First-principles data

Crystal & Space group & Method & Remark & Result & observed \\
\hline
HfO$_{2}$ & #186 & PBE+D3(BJ) & - & elastic tensor component C$_{33}$ 31.46 GPa; elastic tensor component C$_{44}$ 18.65 GPa; polycrystalline Poisson's ratio ν (Hill average) 0.214 & HfO2 (phase not stated): Poisson's ratio 0.25 (bulk value) \\
MgZnO$_{2}$ & #156 & LDA & - & elastic tensor component C$_{33}$ 160.0 GPa; elastic tensor component C$_{44}$ 46.46 GPa & - \\
1T-HfSe$_{2}$ & #164 & rev-vdW-DF2 & - & elastic tensor component C$_{33}$ 39.16 GPa; elastic tensor component C$_{44}$ 11.23 GPa; polycrystalline Poisson's ratio ν (Hill average) 0.220 & - \\
LiWO$_{3}$ & #167 & PBEsol & - & elastic tensor component C$_{33}$ 259.6 GPa; elastic tensor component C$_{44}$ 114.6 GPa & - \\
SnPbZr$_{2}$O$_{6}$ & #123 & PBE & - & elastic tensor component C$_{33}$ 295.4 GPa; elastic tensor component C$_{44}$ 58.38 GPa; polycrystalline Poisson's ratio ν (Hill average) 0.295; aggregate compressional wave velocity V$_{P}$ 6.103 km/s; isotropic aggregate V$_{S}$ 3.289 km/s; Debye temperature Θ$_{D}$ from the average sound velocity 447.2 K & - \\
Al$_{2}$CS & #156 & PBEsol & doubtful & elastic tensor component C$_{33}$ 166.4 GPa; polycrystalline Poisson's ratio ν (Hill average) 0.242 & - \\
Ta2Ga3 & P4/m & PBEsol & - & elastic tensor component C$_{33}$ 198.9 GPa; elastic tensor component C$_{44}$ 91.82 GPa & - \\
KNaTa2O6 & P4/mmm & PBE & - & elastic tensor component C$_{33}$ 428.9 GPa; elastic tensor component C$_{44}$ 82.66 GPa; polycrystalline Poisson's ratio ν (Hill average) 0.251; aggregate compressional wave velocity V$_{P}$ 7.154 km/s; isotropic aggregate V$_{S}$ 4.124 km/s; Debye temperature Θ$_{D}$ from the average sound velocity 582.2 K & - \\
wurtzite ZnS & P63mc & PBE & - & elastic tensor component C$_{33}$ 136.4 GPa; elastic tensor component C$_{44}$ 27.65 GPa; polycrystalline Poisson's ratio ν (Hill average) 0.298; aggregate compressional wave velocity V$_{P}$ 5.322 km/s; isotropic aggregate V$_{S}$ 2.855 km/s; Debye temperature Θ$_{D}$ from the average sound velocity 348.7 K & C33 140.8 GPa, C44 28.6 GPa, Poisson's ratio 0.31 (single crystal); ZnS (F-43m): Debye temperature 339 K (calorimetric, low-temperature heat capacity); ZnS (sphalerite, F-43m): longitudinal speed of sound 5.38 km/s (isotropic polycrystalline average), transverse speed of sound 2.56 km/s \\
TeMoO$_{6}$ & #99 & PBE & - & elastic tensor component C$_{33}$ 316.4 GPa; elastic tensor component C$_{44}$ 60.69 GPa; polycrystalline Poisson's ratio ν (Hill average) 0.235; aggregate compressional wave velocity V$_{P}$ 7.914 km/s; isotropic aggregate V$_{S}$ 4.657 km/s; Debye temperature Θ$_{D}$ from the average sound velocity 637.0 K & - \\
TiSnSe$_{4}$ & #156 & r2SCAN+rVV10 & - & elastic tensor component C$_{33}$ 33.56 GPa; elastic tensor component C$_{44}$ 7.15 GPa; polycrystalline Poisson's ratio ν (Hill average) 0.261 & - \\
HfTiO$_{4}$ & #173 & PBEsol & - & elastic tensor component C$_{33}$ 113.7 GPa; elastic tensor component C$_{44}$ 13.91 GPa; polycrystalline Poisson's ratio ν (Hill average) 0.416; aggregate compressional wave velocity V$_{P}$ 6.016 km/s; isotropic aggregate V$_{S}$ 2.281 km/s; Debye temperature Θ$_{D}$ from the average sound velocity 257.2 K & - \\